When Mg11Al2O2(NH)2(CN2)9Cl2 in P-3m1 is calculated with r2SCAN+rVV10, the volume is 11.1 Å³ per atom.

We ran r2SCAN+U on polonium(IV) oxide in Fm-3m and found that its formation energy is -1.12 eV per atom. When PoO2 (Fm-3m) is measured, the formation enthalpy is -60 kcal/mol, or -0.867 eV/atom (298 K).

We ran r2SCAN+rVV10 on Br10C2Ca3Pr4 in C2/m and found that its shear modulus is 11 GPa and its Young's modulus is 29 GPa.

When KW7N12 in P-31m is calculated with r2SCAN, the volume is 13.1 Å³ per atom.

We ran a Pourbaix diagram (r2SCAN, with tabulated energies of ions and oxides) on Ta3Ru in P4/nmm (pH: 7) and found that its driving force to decompose in water at pH 7 and 0 V is 2.52 eV per atom, its share of its atoms other than O and H that dissolve or leave as gas at pH 7 and 0 V is 0.00 % and its volume of the solids with oxygen that it turns into at pH 7 and 0 V, over its own is 1.9.

When AlGeNb3Si2Zr2 in P4_1 is calculated with r2SCAN, the magnetic moment is 0.00 μB per atom.

We ran r2SCAN on Al3NiRu2 in Cmmm and found that its bulk modulus is 205 GPa.

We ran RPBE on the (010) surface of MgCo8CdB8 in P2/c (remark: on (010), next to Cd and Mg) and found that its barrier to splitting gaseous H2 in RPBE is 0.98 eV, its transition-state energy for splitting H2 in RPBE is 0.98 eV and its energy of H2's fragments side by side in RPBE is 0.10 eV.

When Cu2MgTe2 in P-3m1 is calculated with HSE06 with spin-orbit coupling, the computed band gap is 0.75 eV.

We ran PET-MAD, on structures that it relaxed and DFT didn't on the (100) face of GeMn2O6 in Cmmm (remark: on (100), with the saddle 0.80 eV below the gas) and found that its barrier to splitting gaseous H2O by a learned potential, which relaxed the structures is 0.00 eV.

We ran HSE06, as a correction to r2SCAN+rVV10 on the (010) surface of HgF2·H2O in P-1 and found that its ionisation energy by HSE06 is 8.97 eV and its electron affinity by HSE06 at the most stable face is 5.35 eV.

We ran r2SCAN on La2Ir in C2/m (no spin) and found that its volume is 31.9 Å³ per atom.

When La3S6SeTa in P6_3 is calculated with r2SCAN, the shear modulus is 22 GPa and the Young's modulus is 58 GPa.

When the (511) face of Al2Fe2Mn in Cmmm is calculated with r2SCAN, the surface energy is 1.68 J/m².

We ran r2SCAN on Au3CuPa2 in P6/mmm (remark: the magnetic order is undecided) and found that its magnetic moment is 0.00 μB per atom.

When Mn5O8 in Pmn2_1 is calculated with r2SCAN+U, the formation energy is -1.97 eV per atom.

We ran r2SCAN on the (101) face of B6Mo3Ni20 in C2/m (spin polarisation off) and found that its surface energy is 2.55 J/m².

We ran HSE06 on calcium nitride fluoride in I4_1/amd and found that its magnetic moment is 0.00 μB per atom.

When RuSbAs in Pmn21 is calculated with r2SCAN, the shear modulus is 100 GPa and the Young's modulus is 243 GPa.

We ran HSE06 on AlLa2P3 in Pnma and found that its formation energy is -1.40 eV per atom.

When BaCaPd4Si4 in P4/mmm is calculated with r2SCAN, the bulk modulus is 71 GPa.

We ran r2SCAN on the (0001) face of Bi2Gd4O9 in P-3m1 and found that its surface energy is 0.03 J/m².

When the (100) surface of Co3GeSi2 in P21 is calculated with r2SCAN, the adsorption energy of whole H2O in r2SCAN is -0.60 eV.

We ran DD-RSH-CAM with spin-orbit coupling on Ag8Be5Ge4Li2S20Si in I-4 and found that its computed band gap is 3.65 eV.

When Rh2AlPb in P4/mmm is calculated with r2SCAN, the density is 11.40 g/cm³, the energy above competing phases is 209 meV/atom, the cohesive energy is 4.78 eV/atom and the states at Fermi level is 0.57 per eV per atom.

When Li2ZnGeS4 in Pmn21 is calculated with HSE06, the magnetic moment is 0.00 μB per atom.

When BaGe2LaPd4Si2 in P4/mmm is calculated with r2SCAN, the formation energy is -0.81 eV per atom.

When O4TeZn in Pbcn is calculated with r2SCAN+rVV10, the formation energy is -1.34 eV per atom.

We ran a hybrid's calculation of manganese's light (HSE06 ΔSCF on r2SCAN+U's structure, scaled to measurement) on Sr2CdWO6 in P21/c and found that its energy of Mn²⁺'s emission is 1.8 eV.

We ran r2SCAN+rVV10 on NaOH·H2O in P2_1/c and found that its formation energy is -1.29 eV per atom. Experimentally, NaOH(H2O) (Pbca) has a formation enthalpy of -732.7 kJ/mol, or -1.266 eV/atom (298 K).

We ran r2SCAN on the (110) face of yttrium hexaboride in Pm-3m and found that its work function is 3.83 eV. When YB6 (Pm-3m) is measured, the work function is 2.2 eV.

We ran r2SCAN+rVV10 on Cs6In5AlF18 in P-3m1 and found that its hole self-trapping energy is 1.29 eV and its depth of the self-trapped hole's level is 2.47 eV.